Computed values

PBEsol+D3 gives LiH3SO (C2/m) a V/N of 10.5 Å³/atom.
CHGNet 0.3.0 (machine-learned potential) gives Bi2In2S5O (P1) a V/N of 23.9 Å³/atom.
LDA gives RbBaAs (F-43m) a V/N of 38.8 Å³/atom.
r²SCAN predicts that CsRbInBr5 (Pmmm) has a V/N of 40.5 Å³/atom.
r²SCAN gives Lu2TeH4 (R-3m) a V/N of 12.8 Å³/atom.
PET-OMat-S (machine-learned potential) gives Fe6Co3Ni (Amm2) a V/N of 11.4 Å³/atom.
HSE06 gives L10 VRh a V/N of 13.2 Å³/atom. In experiments on it, the volume is 13.58 Å³/atom (diffraction).
PET-OMat-S (machine-learned potential) predicts that RhIr7 (Fm-3m) has a V/N of 14.4 Å³/atom.